DFT results

## CsCl-type RhIn, +1% [111] uniaxial strain
r2SCAN results
volume: 16.6 Å³ per atom
lab value: unstrained RhIn (Pm-3m): volume = 16.32 Å³/atom (diffraction)

## tetragonal MoCu4 (space group I4/m, #87)
PBEsol results
volume: 12.3 Å³ per atom

## trigonal Ba3CaSn2O9 (space group P-3m1, #164), -2% isotropic strain within the (10-10) plane
MACE-MPA-0 (machine-learned potential) results
volume: 15.4 Å³ per atom

## CdZnSSe (space group R3m)
PBEsol results
volume: 23.5 Å³ per atom

## tetragonal TiMn2Fe5 (space group I4/mmm, #139), +1.5% isotropic strain within the (001) plane
PBEsol results
remark: doubtful: it relaxed to a cell whose proportions differ from the given one's by over 8%
volume: 11.1 Å³ per atom

## cubic MnIr3Ga4 (space group Im-3m, #229)
r2SCAN results
remark: not the ground state
volume: 13.9 Å³ per atom

## NaLiCa2Br6 (space group R3)
PET-OMat-S (machine-learned potential) results
volume: 30.4 Å³ per atom

## trigonal Ga3AlN4 (space group P3m1, #156)
PBEsol results
volume: 11.1 Å³ per atom

## tetragonal LuSnO (space group P4/nmm, #129)
r2SCAN results
volume: 19.2 Å³ per atom

## Ti4GaC3 MAX phase, +2% isotropic strain within the (0001) plane
r2SCAN results
volume: 12.3 Å³ per atom

## LaZrN2 (space group R-3m), +0.75% biaxial strain in the (0001) plane
r2SCAN results
volume: 14.8 Å³ per atom

## cubic HfIr3 (space group Pm-3m, #221), under 2 GPa pressure
PBEsol results
volume: 15.0 Å³ per atom
lab value: HfIr3 (Pm-3m) at ambient pressure: volume = 15.13 Å³/atom (diffraction)